First-principles data

| crystal | space group | case | method | remark | result | experimental value |
|---|---|---|---|---|---|---|
| NaBa17Cr12S36 | C2 | (111) surface | r2SCAN | - | γ_surf 0.64 J m⁻² | - |
| perovskite WLaN3 | - | - | HSE06+D3 | - | calculated minimum direct band gap 2.17 eV; bandgap calculated with spin–orbit coupling (SOC) 1.84 eV; crystallographic density Dx 9.74 g/cc; energy above the lowest-energy combination of other phases -97 meV per atom | smallest direct gap 2.2 eV (powder), band gap 1.2 eV (powder) |
| LuB12 | Fm-3m | (331) slab | r2SCAN+rVV10 | - | work function φ 4.10 eV | LuB12 (phase not stated): work function 4.3 eV (compact sample, effective value at 1900 K, thermionic emission) |
| RhTi5 | P4/mmm | - | r2SCAN | - | volume per atom 16.4 Å^3/atom | - |
| InZnON | Pca2_1 | - | HSE06 with spin-orbit coupling | - | Eg,dir − Eg (HSE06+SOC) 0.00 eV; decrease in the HSE06 bandgap on including SOC 0.01 eV | - |
| InVTi2 | Cmcm | (110) slab, slab: large | the study of adsorption in BEEF-vdW (on RPBE's structures) | - | σ_BEEF-vdW(ΔE_ads(H)) 0.07 eV | - |
| wolframite TaInO4 | - | - | r2SCAN | - | bulk modulus B0 190 GPa | bulk modulus 179 GPa (wolframite) |
| ZnMg2O3 | P-3m1 | - | r2SCAN+U | - | crystallographic density Dx 4.75 g/cc; energy above the lowest-energy combination of other phases 34 meV per atom | - |
| zincite (ZnO) | - | H_i | a hydrogen-like model (on r2SCAN's band mass) | a hydrogen-like estimate | min(ET − EV, EC − ET) for the deepest defect level in DD-RSH-CAM 0.03 eV; depth of the hydrogen interstitial donor level below the conduction band edge, from DD-RSH-CAM 0.03 eV | - |
| MgBaPF | P4/nmm | (102) slab | r2SCAN | - | ionization potential (IP) 3.76 eV | - |
| ordered ZnTe0.5S0.5 | Cm | neutral v_S, S-rich | r2SCAN+rVV10 | - | defect formation energy 3.82 eV | - |
| Fe2Sn13 | P-1 | - | r2SCAN | - | crystallographic density Dx 6.86 g/cc; energy above the lowest-energy combination of other phases 204 meV per atom; cohesive energy Ec 3.24 eV/atom; total DOS at the Fermi energy 0.44 per eV per atom | - |
| Zn2Mg2Te3Se | C2 | - | r2SCAN+rVV10 | - | E_form -0.85 eV/atom | - |
| spinel MgLu2Se4 | - | - | r2SCAN | - | magnetic moment per atom 0.00 Bohr magnetons per atom | - |
| GaRuU | P-62m | - | r2SCAN | - | max. atomic moment 1.87 Bohr magnetons; net magnetization 0.43 T; unsigned degree of spin polarisation at EF 5 %; min(E_non-FM) − EFM 18 meV per magnetic atom | - |
| Cd2MgTe3 | Cc | - | HSE06 | - | lowest E_f (antisite pair) 0.00 eV | - |
| Ga3Sc5 | Pbam | no spin | r2SCAN+rVV10 | - | crystallographic density Dx 4.45 g/cc; cohesive energy Ec 4.34 eV/atom; total DOS at the Fermi energy 0.677 per eV per atom | - |
| BiRu2O6 | P-31m | - | HSE06 | - | E_form -1.01 eV/atom | - |
| RuMgLaSrO6 | Pc | (111) slab | r2SCAN | - | γ_surf 1.41 J m⁻² | - |
| Ba7SrTa32O88 | P312 | - | r2SCAN | - | volume per atom 13.4 Å^3/atom | - |
| HfGeTe | P4/nmm | no spin | r2SCAN+rVV10 | - | crystallographic density Dx 9.17 g/cc; cohesive energy Ec 5.20 eV/atom; total DOS at the Fermi energy 0.191 per eV per atom | HfGeTe (tetragonal, P4/nmm): density 9.88 g/cm³ (X-ray density) |
| Ti4Sr3RaO12 | Im-3m | - | HSE06 | - | bandgap calculated with spin–orbit coupling (SOC) 3.29 eV | - |
| HfCuGeAs | P4/nmm | - | r2SCAN | - | magnetic moment per atom 0.00 Bohr magnetons per atom | - |
| Al9Ni2Sr | P6/mmm | (0001) slab, no spin | r2SCAN | - | γ_surf 1.15 J m⁻² | - |
| ZnSc2N | P6_3/mmc | - | r2SCAN | - | bulk modulus B0 106 GPa | - |
| Hf3Sb | I-4 | - | PBEsol | - | G-modulus 52 GPa; Young's modulus (Y) 136 GPa | - |
| ZnNiGd | P-62m | (10-10) slab | r2SCAN | - | γ_surf 1.35 J m⁻² | - |
| Bi3ScBa3 | Cmce | Zn_Sc | the study of a defect (r2SCAN+rVV10, against HSE06's band edges, with one trapped carrier's self-interaction removed) | - | E_form (mid-gap Fermi level, growth conditions favoring the defect) 0.41 eV; ΔHf of the defect at EF = E_VBM + Eg/2 on its energetically preferred site, in its most favorable growth limit 0.41 eV | - |
| NiSr2TeO6 | P-1 | (101) slab | r2SCAN | - | γ_surf 1.11 J m⁻² | - |
| 3R-WS2 | R3m | - | r2SCAN+D4 | - | G-modulus 40 GPa; Young's modulus (Y) 98 GPa | WS2 (P63/mmc): Young's modulus 302.4 GPa (monolayer) |
| CdCu2Pr2 | C2/m | - | r2SCAN | - | crystallographic density Dx 7.39 g/cc; energy above the lowest-energy combination of other phases 3 meV per atom; total DOS at the Fermi energy 0.80 per eV per atom | - |
| ZrTi3N4 | Cmmm | dilute B solute | r2SCAN | - | N-site substitutional solution enthalpy of B -0.50 eV; ΔH_sol(B on N site) at saturation 0.69 eV; B_N defect relaxation volume ΔV_rel 3.4 Å3 | - |